Simulation summary

Compound & Space group & System & experiment & Functional & Remark & Result \\
\hline
monoclinic CsCuSe$_2$ & P2$_1$/c & - & - & r2SCAN & - & shear modulus 13 GPa; Young's modulus 33 GPa \\
orthorhombic Cu$_3$AsSe$_2$S$_2$ & Pmn2$_1$ & - & - & r2SCAN & - & formation energy -0.22 eV per atom \\
monoclinic Y$_6$N$_5$F & C2/m & - & - & r2SCAN & - & formation energy -2.11 eV per atom \\
monoclinic ZnWO$_4$ & P2/c & - & - & strained cells' levels (r2SCAN, without spin-orbit coupling) & - & electrons' deformation potential 1.1 eV \\
monoclinic Cd$_2$ZnSe$_3$ & Cc & - & - & strained cells' levels (r2SCAN, without spin-orbit coupling) & - & holes' deformation potential 1.9 eV \\
monoclinic Bi$_2$MnSe$_4$ & C2/m & - & - & Boltzmann equation in r2SCAN+rVV10 & without scattering by spins & ratio of the best direction's lattice thermal conductivity to the worst's at 300 K by the Boltzmann equation in r2SCAN 2.68; lattice thermal conductivity in its worst direction at 300 K by the Boltzmann equation in r2SCAN 0.58 W/(m K); mean lattice thermal conductivity in r2SCAN with dispersion forces at 300 K 1.04 W/(m K) \\
tetragonal Y$_2$MgGa$_2$ & P4/mbm & - & - & PBEsol & - & formation energy -0.60 eV per atom \\
orthorhombic MgCd$_2$O$_3$ & Cmc2$_1$ & - & - & phonons at Γ and the response to a field (r2SCAN) & - & static permittivity, as AMSET was given it 8.7; polar phonon's effective energy 58 meV \\
tetragonal Zn$_4$SeS$_3$ & I$\bar{4}$2m & - & - & r2SCAN & - & formation energy -0.94 eV per atom \\
orthorhombic NaNb$_2$O$_4$ & Pbcm & - & - & r2SCAN & the magnetic order is undecided & net magnetic moment 0.07 μB per atom \\
orthorhombic LiMg$_3$Pb$_2$(011) & Ibam & - & - & r2SCAN & - & surface energy 0.54 J/m² \\
orthorhombic Cs$_2$MnTe$_2$ & Ibam & - & - & HSE06 & - & calculated least direct gap 3.23 eV; calculated band gap with spin-orbit coupling 2.91 eV \\
Ni7Al & I4/mmm & - & - & PBEsol & - & bulk modulus 218 GPa \\
tetragonal Ag$_2$InBS$_4$ & I$\bar{4}$ & - & - & HSE06 & - & calculated band gap 2.17 eV \\
orthorhombic Ba$_5$Sb$_4$ & Cmce & - & - & r2SCAN & - & calculated least direct gap 0.87 eV \\
DyNbO4 & I41/a & - & - & r2SCAN & 4f moments left out & net magnetic moment 0.00 μB per atom \\
hexagonal ThAuSi & P$\bar{6}$m2 & - & - & r2SCAN & - & density 11.36 g/cm³; energy above competing phases -27 meV/atom; cohesive energy 5.53 eV/atom; states at Fermi level 0.76 per eV per atom \\
Na3GaF6 & P21/c & (11-3) surface & - & r2SCAN & - & surface energy 0.57 J/m² \\
monoclinic Ta$_{11}$Al$_4$ & P2/m & - & - & r2SCAN, with independent particles & - & film's extinction coefficient k at 365 nm 2.76; film's refractive index n at 365 nm 2.46 \\
orthorhombic Li$_4$SrPt(102) & Pmma & - & - & r2SCAN & - & surface energy 0.51 J/m² \\
trigonal NaGeSbTe$_3$ & P3m1 & - & - & DD-r2SCANH with spin-orbit coupling & - & excess of the least direct gap over the band gap by DD-r2SCANH 0.23 eV \\
ilmenite-type CoMnO$_3$ & - & - & - & r2SCAN & - & formation energy -1.74 eV per atom \\
Sc3ZnC & Imma & (011) surface & - & r2SCAN & - & work function 3.79 eV \\
orthorhombic Hf$_2$Ga$_3$ & Fdd2 & - & - & r2SCAN & - & spin polarisation of the current, negative for the minority spin 0.00 %; lowest plasma frequency of any direction 2.88 eV; highest plasma frequency of any direction 4.31 eV; resistivity times mean free path 19.1 10⁻¹⁶ Ω m²; resistivity times mean free path, along the best axis 13.4 10⁻¹⁶ Ω m²; resistivity times mean free path, along the worst axis 25.7 10⁻¹⁶ Ω m² \\
rhombohedral Cd$_4$ZnTe$_5$ & R3m & - & Cd4ZnTe5 (alloy, F-43m): band gap 1.57 eV (300 K, optical transmission cut-on) & HSE06 & - & calculated band gap 1.57 eV \\
cubic MgZn$_3$S$_4$ & P$\bar{4}$3m & - & - & AMSET without the carriers' screening of phonons (r2SCAN's bands fitted to HSE06's, with spin-orbit coupling) & - & share of polar phonons in the pure crystal's scattering of electrons at 600 K 96 %; ratio of the best axis's peak power factor with electrons at 600 K by AMSET to the worst axis's at that doping 1.0; peak power factor with electrons at 600 K by AMSET along the best axis 3.3 μW/(cm K²); conductivity with 10¹⁹ electrons per cm³ at 600 K by AMSET 79 S/cm; mobility with 10¹⁹ electrons per cm³ at 600 K by AMSET 49 cm²/(V s) \\
rhombohedral Hf$_4$ZrN$_5$ & R$\bar{3}$m & - & - & r2SCAN & - & net magnetic moment 0.00 μB per atom \\
tetragonal Ta$_8$Tc & I4/mmm & - & - & r2SCAN+rVV10 & - & width of the hyperbolic range of photon energy 0.00 eV; chroma C* 3; lightness L* 75; redness a* 1; yellowness b* -3; least plasma energy over polarisations 5.38 eV \\
Tb3OsB7 & Cmcm & - & - & r2SCAN & - & bulk modulus 183 GPa \\
tetragonal TiSn$_2$O$_4$ & P4$_2$/mbc & - & - & r2SCANh & without LO-TO splitting & highest zone-center phonon frequency 670 cm⁻¹ \\
hexagonal BaAg$_3$Al$_2$ & P6/mmm & - & - & r2SCAN+rVV10 & - & density 6.64 g/cm³; energy above competing phases 105 meV/atom; cohesive energy 3.38 eV/atom; states at Fermi level 0.58 per eV per atom \\
Ca3NbO6 & Cmc21 & - & - & r2SCAN, with HSE06's ε∞ & - & static dielectric constant 11.7 \\